Simulation summary

| formula | symmetry | system | functional | remark | result | measured |
|---|---|---|---|---|---|---|
| YSc2Zn | No. 99 | point defect V_Zn[0], supercell size: 32 atoms | DFT-PBEsol | - | density of states within about 0.4 eV of the Fermi level 1.417 states/eV per atom | - |
| Co2Pt4Ni3 | No. 12 | (100) surface plane, 12.2 Å thick film | DFT-PBEsol | - | work function 5.31 eV | - |
| SrAu2In | No. 194 | point defect V_Au[0], pure-element reservoirs, 32-atom supercell | hybrid DFT (HSE06) | doubtful: it includes the strain energy of another functional's geometry | formation energy 0.85 eV | - |
| CoPSe (cobalt phosphoselenide) | No. 29 | point defect S_P, 1 in every 8 substituted | MS0 | doubtful: it includes the strain energy of another functional's geometry | substitution energy 0.79 eV | - |
| CdSiPAs | No. 9 | (010) surface plane, 4.1 Å thick film | DFT-PBEsol | - | electron affinity 4.36 eV | - |
| triclinic CaGe2O5 | - | point defect As_O (site 1 of 5), 1 in every 20 substituted | GAM | doubtful: it includes the strain energy of another functional's geometry | substitution energy 6.27 eV | - |
| MgHfAs2 | No. 160 | (11-20) surface plane, 7.6 Å thick film | DFT-PBEsol | - | work function 4.33 eV | - |
| YScRuAg | P4mm | (110) surface, 9.3 Å film | hybrid DFT (HSE06) | - | theoretical band gap 0.00 eV | - |
| YPdTl | No. 157 | point defect Au_Tl, 1 in every 9 substituted | rev-vdW-DF2 | - | density of states within about 0.4 eV of the Fermi level 0.628 states/eV per atom | - |
| Hg2NbF6 | P-31m | neutral Hg vacancy, 27-atom cell | DFT (LDA) | - | density of states within about 0.4 eV of the Fermi level 0.064 states/eV per atom | - |
| Hf4NbC4 | No. 87 | point defect V_C[0], pure-element reservoirs, 36-atom supercell | r²SCAN+D3(BJ)-ATM | doubtful: it includes the strain energy of another functional's geometry | formation energy 2.28 eV | - |
| Pd2SnSe3 | P-3 | - | HSEsol | - | density of states within about 0.4 eV of the Fermi level 0.436 states/eV per atom | - |
| Zr3Ti3Ge2P | P-62m | - | hybrid DFT (HSE06) | - | theoretical band gap 0.00 eV | - |
| Sc4PdGa3 | P4/mmm | - | GAM | - | density of states within about 0.2 eV of the Fermi level 0.532 states/eV per atom | - |
| TiMoSi | No. 157 | point defect Hf_Ti, 1 in every 9 substituted | r²SCAN+SOC | - | density of states within about 0.4 eV of the Fermi level 0.783 states/eV per atom | - |
| CaRuRhC2 | No. 119 | (100) surface plane, 11.1 Å thick film | r²SCAN+SOC | - | density of states within about 0.2 eV of the Fermi level 0.310 states/eV per atom | - |
| MgScPd4Sn2 | No. 166 | - | PET-OMat-S (machine-learned potential) | - | elastic constant C44 25.85 GPa; Poisson's ratio (Hill average) 0.379; longitudinal speed of sound in a polycrystal 4.224 km/s; transverse speed of sound in a polycrystal 1.868 km/s; elastic Debye temperature 241.4 K | - |
| Ge11Si | C2 | As substituting for Ge (site 1 of 6), 1 in 44 | vdW-DF3-opt1 | - | theoretical gap between filled and empty levels 0.000 eV | - |
| Co3Ni2Si10 | I4/mmm | - | DFT (LDA) | - | density of states within about 0.4 eV of the Fermi level 0.214 states/eV per atom | - |
| ZrTiN | No. 31 | (100) surface plane, 4.7 Å thick film | DFT (LDA) | - | theoretical band gap 0.00 eV | - |
| Pb4Se3Te | Cmmm | - | hybrid DFT (HSE06) | - | theoretical widest gap near the Fermi level 0.661 eV; theoretical gap between filled and empty levels 0.661 eV | - |
| Rh8Cu | No. 139 | (110) surface plane, 22.6 Å thick film | SevenNet-l3i5 (machine-learned potential) | - | surface energy 1.96 J/m2 | - |
| Co2GeSi | No. 146 | point defect Cu_Ge (site 2 of 2), 1 in every 8 substituted | DFT (r2SCAN) | doubtful | substitution energy 0.09 eV | - |
| Rh2Pd3 | No. 166 | (0001) surface plane, 11.1 Å thick film | mBEEF | - | density of states within about 0.2 eV of the Fermi level 2.149 states/eV per atom | - |
| Ti3Sn | No. 221 | point defect Ca_Sn, 1 in every 8 substituted | DFT (r2SCAN) | - | lattice constant a 4.173 Å; mean distance from the doped site to its 12 nearest neighbours 3.030 Å; change in volume per atom 1.346 % | - |
| orthorhombic silicon diphosphide | No. 62 | point defect Se_P (site 1 of 4), 1 in every 32 substituted | HSE06+D3(BJ) | - | theoretical widest gap near the Fermi level 1.615 eV; theoretical gap between filled and empty levels 0.000 eV | undoped SiP2 (Pnma): optical gap = 2.06 eV (5.5 K, A-exciton photoluminescence) |
| BiSbSSe2 | No. 10 | - | PET-OMat-S+D3(BJ) (machine-learned potential) | - | bulk modulus 36 GPa | - |
| MnIrCoAl | No. 216 | (110) surface plane, 6.2 Å thick film | DFT (r2SCAN) | doubtful | work function 4.82 eV | - |
| LiNbO2 | P63/mmc | Ge substituting for Li, 1 in 8 | r²SCAN+rVV10 | - | substitution energy 7.25 eV | - |
| Ga4N3P | R3m | neutral Ga vacancy (site 2 of 4), 32-atom cell, from the pure elements | hybrid DFT (HSE06) | doubtful: it includes the strain energy of another functional's geometry | formation energy 5.62 eV | - |
| CuGaOS | No. 14 | (001) surface plane, 14.7 Å thick film | rev-vdW-DF2 | doubtful: it includes the strain energy of another functional's geometry | surface energy 0.70 J/m2 | - |
| Hf2Mo3Cr | R-3m | Fe substituting for Cr, 1 in 4 | DFT (r2SCAN) | doubtful | density of states within about 0.4 eV of the Fermi level 0.630 states/eV per atom; spin polarisation near the Fermi level 3.90 %; net spin moment of the cell 0.304 μB; largest spin moment on one atom 2.459 μB | - |